DFT results

Bi₂SeO₆(110) surface (Ccce, No. 68), 10.7 Å thick layer by DFT (LDA) => EA 4.3 eV
CoNiAl6 (R3m), (11-20) surface, 6.9 Å film by DFT-r2SCAN => DOS near E_F (about ±0.2 eV) 0.504 states/eV per atom, spin polarization P close to the Fermi level -30.89 %, highest spin moment of any atom 1.935 Bohr magnetons
Ag₂Pd(001) surface (Pnma, No. 62), 9.1 Å thick layer by DFT-HSE06 (remark: doubtful: it includes the strain energy of another functional's geometry) => E_surf 1.0 J/m2
ordered In₀.₅Al₀.₅P₀.₇₅As₀.₂₅(112̄0) surface (P3m1, No. 156), 10.1 Å thick layer by sX-LDA => EA 3.9 eV
Al₄CuCoRu₂(110) surface (P4mm, No. 99), 10.5 Å thick layer by DFT-r2SCAN => net magnetization 0.1 μ_B/atom
Zn₄Cd₂SeTe₅ (P3m1, No. 156), neutral Te vacancy (site 2 of 5), 36-atom simulation cell by r2SCAN+D3(BJ) => calculated largest energy gap near the Fermi level 0.772 eV, calculated E_LUMO − E_HOMO 0.772 eV
CoIrLaP₂ (I4̄m2, No. 119), neutral Ir on the La site, 25 atoms per supercell, pure elements as reference by vdW-DF (remark: doubtful: it includes the strain energy of another functional's geometry) => formation energy E_f 3.9 eV
ZnMg₅O₆(110) surface (P4̄m2, No. 115), 4.0 Å thick layer by DFT (LDA) => EA 3.3 eV
ZnSrAsF (P4/nmm, No. 129) by DFT-HSE06 => calculated E_g 1.5 eV
AlGa₅N₆ (Pm, No. 6), neutral Ga vacancy (site 5 of 5), 24-atom simulation cell by r2SCAN+D3(BJ) => calculated largest energy gap near the Fermi level 0.668 eV, calculated E_LUMO − E_HOMO 0.383 eV
FeIrGa (P-62m), neutral Fe vacancy, 27-atom cell by SCAN+rVV10 => DOS near E_F (about ±0.4 eV) 0.452 states/eV per atom, spin polarization P close to the Fermi level -13.32 %, net spin magnetisation per cell 27.12 Bohr magnetons, highest spin moment of any atom 3.212 Bohr magnetons
VMoS₃Se (Cm, No. 8), free-standing 2D crystal, 1 ML by r2SCAN+D3(BJ)+SOC (remark: doubtful) => electron work function 6.0 eV
CaNi3O4 (Pm-3n), neutral Ni vacancy, 32-atom cell, from the pure elements by DFT-r2SCAN => formation energy E_f 1.6 eV
ZrAg₃NaSeS₃ (R3m, No. 160) by DFT-r2SCAN => E_form -0.9 eV atom⁻¹
Fe₂BaSi₂(101) surface (I4/mmm, No. 139), 11.4 Å thick layer by DFT-r2SCAN => net magnetization 0.8 μ_B/atom
Co2Cu5 (C2/m) by DFT-PBEsol => DOS near E_F (about ±0.2 eV) 0.666 states/eV per atom, spin polarization P close to the Fermi level -49.48 %, highest spin moment of any atom 1.551 Bohr magnetons
Mn₂DyGe₂(100) surface (I4/mmm, No. 139), 7.8 Å thick layer by PBEsol+SOC => net magnetization 1.8 μ_B/atom
Cr2GaC MAX phase (P63/mmc) by DFT-HSE06 => DOS near E_F (about ±0.4 eV) 0.355 states/eV per atom
K2RuBr6 (C2/m), (001) surface, 11.8 Å film by vdW-DF (remark: doubtful: it includes the strain energy of another functional's geometry) => E_surf 0.2 J/m2
ordered HfSnS₃.₅Se₀.₅ (P3m1, No. 156), neutral Sn vacancy (next to 3 S and 3 Se), 36-atom simulation cell by r2SCAN+D3(BJ) => mean outward displacement of first-shell atoms from the defect site -0.221 Å, largest host-atom relaxation distance 0.963 Å
Ga₂Al₃InPAs₅ (Cm, No. 8) by PET-OMat-S (machine-learned potential) => E_form -0.4 eV atom⁻¹
TiTe₃ (titanium tritelluride) (P2₁/m, No. 11) by rVV10 => volume per atom 28 Å^3/atom
InSrBa, (110) slab, ~14 Å thick by WC => DOS near E_F (about ±0.2 eV) 1.229 states/eV per atom
NiSeS (P213), Pd substituting for Ni, 1 in 8 by r2SCAN+rVV10 => DOS near E_F (about ±0.4 eV) 0.673 states/eV per atom
Rb₂SiS₃ (C2/m, No. 12), Cs incorporated on the Rb sublattice (5-fold site), sublattice concentration 1/12 by DFT-r2SCAN => lattice parameter a 13.39 Å, cell length b 6.920 Å, c-axis lattice parameter 9.674 Å, average nearest-neighbor distance at the 5-coordinate dopant site 3.545 Å, per-atom volume change ΔV/V_0 1.006 %
γ-trititanium pentoxide, Al incorporated on the O sublattice (site 1 of 3), sublattice concentration 1/20 by r2SCAN+SOC (remark: doubtful: the average over energy may be far from the value at the Fermi level itself, and can even change the other way) => DOS near E_F (about ±0.4 eV) 0.495 states/eV per atom
MoCaSr₂N₄ (Pmn2₁, No. 31) by DFT-HSE06 => calculated largest energy gap near the Fermi level 3.122 eV, calculated E_LUMO − E_HOMO 3.122 eV
W₈V(100) surface (I4/mmm, No. 139), 9.4 Å thick layer by DFT-r2SCAN => DOS near E_F (about ±0.2 eV) 0.735 states/eV per atom
tetradymite-type Bi₂Se₂Te by HISS+SOC => calculated largest energy gap near the Fermi level 0.374 eV, calculated E_LUMO − E_HOMO 0.374 eV; vs measured: Bi2Se2Te (alloy, R-3m): band gap 0.25 eV (ARPES at 10-80 K)
RbScCr2O8 (C2/m), neutral H interstitial, 48-atom cell by TASK => net spin magnetisation per cell 1 Bohr magnetons, highest spin moment of any atom 1.012 Bohr magnetons
WTa₅C₆ (C2/m, No. 12), neutral C vacancy (next to 6 Ta), 36-atom simulation cell by DFT-HSE06 => DOS near E_F (about ±0.4 eV) 0.281 states/eV per atom
Ba2Zn3In4Sn (P-4m2), Sr substituting for Ba, 25% Sr by r2SCAN+SOC (remark: doubtful: the k-mesh, or the interpolation on it, may be too coarse) => DOS near E_F (about ±0.4 eV) 0.329 states/eV per atom